With HSE06@PBE, we obtain for a monoclinic YNbO₄(001) slab in P2/c (8.0 Å thin film) a VBM depth below vacuum of 8.40 eV.

Calculations on Sr2TiVO6 in P4/mmm with PET-OMat-S (machine-learned potential) yield a V/N of 12.1 Å^3/atom.

With GGA-PBEsol, we obtain for a (100) thin film of SnSb (thickness of about 15 Å, with substitution of the outermost Sn by Pb) a work function φ of 4.09 eV.

With revPBE, we obtain for a β-BaZn₂P₂(101) slab (11.4 Å thin film) (remark: doubtful: it includes the strain energy of another functional's geometry) a γ_surf of 0.49 J m-2.

Calculations on the (11-20) surface of TiNbCN in P3m1 (7.4 Å film) with PET-OMAD-S (machine-learned potential) yield a γ_surf of 2.46 J m-2.

In experiments on bulk Ir (Fm-3m), the band gap is 0 eV (a metal, no gap). Calculations on the (001) surface of fcc Ir in Fm-3m (9.6 Å film) with PBE+rVV10L yield a calculated bandgap of 0.00 eV.

With GGA-PBE, we obtain for a nanosheet of rhombohedral WSSe in R3m (5-layer-thick film) (remark: doubtful) a work function φ of 5.57 eV.

Calculations on rhombohedral LiGaTe₂ in R3m with GGA-PBEsol yield an a of 4.338 Å, a cell parameter along the c axis of 21.40 Å, a crystallographic density Dx of 4.739 g/cm3, a mean distance to the closest neighbouring atom of 2.588 Å and a shortest interatomic distance of 2.502 Å.

With GGA-PBEsol, we obtain for a MnP-type NiSi(001) slab (5.5 Å thin film) a mean distance to the closest neighbouring atom of 2.218 Å, a geometric slab thickness excluding atomic radii of 3.823 Å and a shortest interatomic distance of 2.193 Å.

With HSE06@PBE, we obtain for monoclinic Ge₃Si₃N₈ in C2 a calculated bandgap of 4.72 eV.

In experiments on bulk LiTaO3 (R3c), the smallest direct gap is 4.9 eV (298 K). With HSE, we obtain for a LiNbO3-type LiTaO₃(112̄0) slab (10.4 Å thin film) a calculated min. direct gap of 5.032 eV.

With DFT-LDA, we obtain for a hexagonal NbW₂CN₂(112̄0) slab in P6̄m2 (7.2 Å thin film) a D(E) averaged from about 0.2 eV below to about 0.2 eV above EF of 0.460 states/eV per atom.

Calculations on a B27 TiSi(010) slab (5.4 Å thin film) with GGA-PBEsol yield a work function φ of 4.16 eV.

Calculations on an oxygen-on-fluorine substitution (1-fold site) in tetragonal SnF₄ in I4/mmm (biaxial ε∥ = +0.8% on (001), 25% O) with rev-vdW-DF2 (remark: doubtful: differences from other cells or methods may come from unequal k-meshes, smearings or other settings) yield a largest single-site spin moment (m_max) of 0.755 μB.

Calculations on the neutral oxygen interstitial in monoclinic Au₇Cu in C2/m (24-atom supercell) with GGA-PBE yield a max. displacement of host atoms of 0.420 Å.

With HSEsol, we obtain for an orthorhombic YScInN₃(010) slab in Imm2 (9.5 Å thin film) a calculated min. direct gap of 2.524 eV.

With PET-OMat-S (machine-learned potential), we obtain for monoclinic InGaAlAs₃ in Cm a V/N of 25.5 Å^3/atom.

Calculations on a hexagonal Tl(0001) slab in P6₃/mmc (8.3 Å thin film) with r²SCAN yield a D(E) averaged from about 0.2 eV below to about 0.2 eV above EF of 0.784 states/eV per atom.

With GGA-PBE, we obtain for monoclinic Al₅In₃N₄P₄ in Cm a ΔE_mix vs. Pmc21 In₂NP and Pmc21 Al₂NP of 79.37 meV atom⁻¹.

With PBE+D3(BJ), we obtain for a sheet of ZrSeTe in R3m (3 layers) a cleavage energy of 0.44 J m-2.

In experiments on CdSe (wurtzite, P63mc), the ionisation energy is 6.62 eV ((110) face, photothreshold). With HSE06@PBE, we obtain for a zincblende CdSe(110) slab in F4̄3m (6.5 Å thin film) a VBM depth below vacuum of 6.16 eV.

With RPBE, we obtain for a sheet of Cd2SbPS6 (remark: doubtful) a CBM depth below vacuum of 4.48 eV.

Calculations on a monoclinic CrTaN₂(010) slab in Cm (4.1 Å thin film) with GGA-PBEsol (remark: not the ground state) yield a total magnetic moment per atom of 0.44 Bohr magnetons per atom.

With PET-OMat-S (machine-learned potential), we obtain for the (100) surface of Ni2GeSi in P21 (14.0 Å film) a γ_surf of 0.54 J m-2.